- L12 PdCu3: MACE-MPA-0 (machine-learned potential) volume per atom 12.9 Å³ per atom; vs experiment: volume 12.56 Å³/atom (diffraction)
- orthorhombic GdCoPbSi2 in #42: PET-OMat-S (machine-learned potential) volume per atom 19.2 Å³ per atom
- triclinic Sn3SiS4Te4 in #1: rev-vdW-DF2 volume per atom 31.2 Å³ per atom
- orthorhombic Cu2SnSSe2 in #36: r²SCAN+D3(BJ)-ATM volume per atom 21.9 Å³ per atom
- Sc6BiSb2Se3 in C2/m: PET-MAD-S 1.6 (machine-learned potential) volume per atom 23.1 Å³ per atom
- orthorhombic LuScInF7 in #71: DFT-PBEsol volume per atom 15.2 Å³ per atom
- monoclinic TaNb2Mo2W6 in #8: DFT-PBEsol volume per atom 16.0 Å³ per atom
- HfZr2Ni4Ge2Si2 in Immm: r²SCAN+rVV10 volume per atom 14.3 Å³ per atom
- monoclinic YLuSi2 in #6: DFT-r2SCAN volume per atom 20.8 Å³ per atom
- C14 TiZn2 in P63/mmc: DFT-PBEsol volume per atom 14.4 Å³ per atom; vs experiment: volume 15.19 Å³/atom (diffraction)
- trigonal CsAgRuCl6 in #149: PET-OMat-S (machine-learned potential) volume per atom 33.8 Å³ per atom
- orthorhombic GaAl2As3 in #36: MACE-MPA-0 (machine-learned potential) volume per atom 23.6 Å³ per atom
- tetragonal Ta3Ir3RuAl in #139: DFT-r2SCAN volume per atom 15.3 Å³ per atom
- orthorhombic Hf2ZrTi3In2 in #69: DFT-PBEsol volume per atom 19.2 Å³ per atom
- tetragonal TiTa5Ni2 in #115: DFT-HSE06 volume per atom 16.0 Å³ per atom
- tetragonal SrCaZn2Cl8 in #82: DFT-PBEsol volume per atom 23.6 Å³ per atom
- orthorhombic ZrAuCu2Ni2 in #44: SevenNet-0 (machine-learned potential) volume per atom 13.8 Å³ per atom
- beta-RbCrCl3: PET-OMat-S (machine-learned potential) (remark: not the ground state) volume per atom 28.3 Å³ per atom
- Ta2IrRu5Si4 in I4/mmm: DFT-PBEsol volume per atom 13.4 Å³ per atom
- monoclinic Pt7Cu5 in #12: PET-OMat-S (machine-learned potential) volume per atom 14.2 Å³ per atom
- tetragonal Nb2Pd in #140: MACE-MPA-0 (machine-learned potential) volume per atom 17.6 Å³ per atom
- monoclinic Cd6Zn4Se2TeS7 in #6: MACE-MPA-0 (machine-learned potential) volume per atom 25.4 Å³ per atom
- hexagonal Sc2AsTe in #194: DFT-PBEsol volume per atom 22.0 Å³ per atom
- monoclinic BeHg2ZnSeTe3 in #6: DFT-PBEsol volume per atom 27.9 Å³ per atom